As measured, Si2ON2 (Cmc21) has a = 8.843, b = 5.473, c = 4.835 Å (on the paper's own axes). RPBE predicts that Si2ON2 (Cmc21) has an a-axis lattice constant of 9.011 angstrom, a lattice parameter b of 5.579 angstrom and a lattice constant c of 4.925 angstrom.
optB88-vdW gives Br3Ga (P21/c, monoclinic) an a-axis lattice constant of 8.886 angstrom, a lattice parameter b of 5.540 angstrom, a lattice constant c of 10.939 angstrom and a crystallographic angle β of 107.63 °.
r²SCAN+rVV10 gives BaTi5O11 (P21/c) an a-axis lattice constant of 7.520 angstrom, a lattice parameter b of 14.039 angstrom, a lattice constant c of 9.898 angstrom and a crystallographic angle β of 130.23 °.
When NaO6ScSe2 (Pnma) is measured, a = 12.807, b = 5.465, c = 8.141 Å (298 K, diffraction, on the paper's own axes). vdW-DF3-opt2 gives NaO6ScSe2 (Pnma, orthorhombic) an a-axis lattice constant of 12.653 angstrom, a lattice parameter b of 5.527 angstrom and a lattice constant c of 8.152 angstrom.
Experiment gives GaMnPt (P63/mmc) a = 4.331, c = 5.574 Å (300 K, neutron powder diffraction). r²SCANh predicts that hexagonal GaMnPt has an a-axis lattice constant of 4.341 angstrom and a lattice constant c of 5.612 angstrom.
As measured, F2HK (I4/mcm) has a = 5.67, c = 6.81 Å (tetragonal). LAK predicts that α-F2HK (I4/mcm, tetragonal) has an a-axis lattice constant of 5.552 angstrom and a lattice constant c of 6.633 angstrom.
In experiments on AlNi (Pm-3m), a = 2.89 Å (β, cP2). rVV10 predicts that B2 AlNi (Pm-3m, cubic) has an a-axis lattice constant of 2.900 angstrom.
Experimentally, F5Mo (C2/m) has a = 9.65, b = 14.245, c = 5.31 Å (293 K, powder XRD, on the paper's own axes). DFT (r2SCAN) gives F5Mo (C2/m, monoclinic) an a-axis lattice constant of 9.593 angstrom, a lattice parameter b of 14.275 angstrom, a lattice constant c of 5.151 angstrom and a crystallographic angle β of 96.53 °.
Experimentally, Fe4Al13 (C2/m) has a = 15.495, b = 8.084, c = 12.491 Å (monoclinic, powder XRD, on the paper's own axes). HSEsol gives θ-Fe4Al13 (C2/m) an a-axis lattice constant of 15.408 angstrom, a lattice parameter b of 8.055 angstrom, a lattice constant c of 12.350 angstrom and a crystallographic angle β of 107.65 °.
In the lab, BaH2 (Pnma) shows a = 6.81, b = 4.168, c = 7.87 Å (powder X-ray diffraction, on the paper's own axes). LAK predicts that BaH2 (Pnma, orthorhombic) has an a-axis lattice constant of 6.896 angstrom, a lattice parameter b of 4.171 angstrom and a lattice constant c of 7.956 angstrom.
r²SCANh gives Ag6Mo10O33 (P-1, triclinic) an a-axis lattice constant of 7.511 angstrom, a lattice parameter b of 8.204 angstrom, a lattice constant c of 11.275 angstrom, a unit-cell parameter α of 83.41 °, a crystallographic angle β of 77.25 ° and a unit cell angle ∠(a, b) of 74.47 °.
As measured, CuFeS2 (I-42d) has a = 5.29 Å (chalcopyrite, 298 K). B3LYP predicts that CuFeS2 (I-42d, tetragonal) has an a-axis lattice constant of 5.405 angstrom and a lattice constant c of 10.632 angstrom.
In experiments on LuPd3 (Pm-3m), a = 4.036 Å (diffraction). B3LYP gives AuCu3-type LuPd3 an a-axis lattice constant of 4.129 angstrom.
When CuInSe2 (I-42d) is measured, a = 5.782 Å (chalcopyrite). PBE0 predicts that chalcopyrite CuInSe2 (I-42d) has an a-axis lattice constant of 5.822 angstrom and a lattice constant c of 11.715 angstrom.
Experiment gives Cu2ZnSiS4 (Pmn21) a = 7.437, b = 6.4, c = 6.139 Å (296 K, diffraction, on the paper's own axes). PBE0 predicts that Cu2ZnSiS4 (Pmn21) has an a-axis lattice constant of 7.352 angstrom, a lattice parameter b of 6.475 angstrom and a lattice constant c of 6.148 angstrom.
rev-vdW-DF2 gives AlLa (Cmcm, orthorhombic) an a-axis lattice constant of 9.424 angstrom, a lattice parameter b of 7.728 angstrom and a lattice constant c of 5.720 angstrom.